{"formula": "TaNbC", "sg": "P3m1", "case": "superlattice with a 1 + 1 repeat", "xc": "DFT (LDA)", "calculated band gap [eV]": 0.00}
{"formula": "GaAlSb2", "sg": "C222", "xc": "DFT-PBEsol", "volume [Å³/atom]": 22.9}
{"formula": "Ba2InNbO6", "sg": "Fm-3m", "xc": "DFT-PBEsol", "volume [Å³/atom]": 14.1}
{"formula": "CdMgSSe", "sg": "P3m1", "xc": "DFT-PBEsol", "elastic constant C33 [GPa]": 83.03, "elastic constant C44 [GPa]": 13.84, "Poisson's ratio (Hill average)": 0.368, "longitudinal speed of sound in a polycrystal [km/s]": 4.323, "transverse speed of sound in a polycrystal [km/s]": 1.974, "elastic Debye temperature [K]": 225.4}
{"formula": "NaMgSb", "sg": "P4/nmm", "experiment": "volume 27.57 Å³/atom (diffraction)", "xc": "DFT-PBEsol", "volume [Å³/atom]": 27.0}
{"formula": "Li", "sg": "Fm-3m", "experiment": "a = 4.4 Å (fcc), density 0.5445 g/cm³ (ccp, 78 K)", "xc": "DFT-PBEsol", "lattice constant a [Å]": 4.326, "density [g/cm³]": 0.570, "mean distance to the nearest neighbour [Å]": 3.059}
{"formula": "CaCP2", "sg": "R-3m", "xc": "DFT (LDA)", "elastic constant C44 [GPa]": -2.94}
{"formula": "Ag3VSe4", "sg": "I-43m", "xc": "DFT (LDA)", "remark": "doubtful: it includes the strain energy of another functional's geometry", "formation energy [eV/atom]": -0.05}
{"formula": "orthorhombic RuB2", "experiment": "electron–phonon coupling constant 0.37 (polycrystal, by McMillan's formula, McMillan formula)", "xc": "DFT-PBEsol", "electron-phonon coupling constant λ": 0.397, "electrons' mean free path at 300 K [nm]": 8.082}
{"formula": "NaN3", "sg": "R-3m", "case": "started as R-3m", "xc": "PET-OMat-S (machine-learned potential)", "volume [Å³/atom]": 15.2}
{"formula": "Zn2STe", "sg": "P-4m2", "xc": "DFT (LDA)", "volume [Å³/atom]": 22.8}
{"formula": "NaGe3", "sg": "Pm-3m", "xc": "PBE+D3(BJ)", "volume [Å³/atom]": 18.8}
{"formula": "AlNbCN", "sg": "P3m1", "xc": "DFT-PBEsol", "resistivity times mean free path, ρλ (in the basal plane) [10⁻¹⁶ Ω m²]": 11.55, "resistivity times mean free path, ρλ (along c) [10⁻¹⁶ Ω m²]": 16.95}
{"formula": "γ-MoC", "xc": "DFT-r2SCAN", "density of states within about 0.2 eV of the Fermi level [states/eV per atom]": 0.197, "mean Fermi velocity [10⁵ m/s]": 5.774}
{"formula": "γ-VH2", "sg": "Fm-3m", "xc": "DFT-PBEsol", "density of states within about 0.2 eV of the Fermi level [states/eV per atom]": 0.458, "mean Fermi velocity [10⁵ m/s]": 3.475, "shear modulus (Hill average) [GPa]": 96.72, "Young's modulus (Hill average) [GPa]": 248.2, "elastic constant C11 [GPa]": 311.2, "elastic constant C12 [GPa]": 130.4}
{"formula": "MgZnO2", "sg": "P-6m2", "case": "-2% (0001) biaxial strain", "xc": "DFT-PBEsol", "volume [Å³/atom]": 10.9}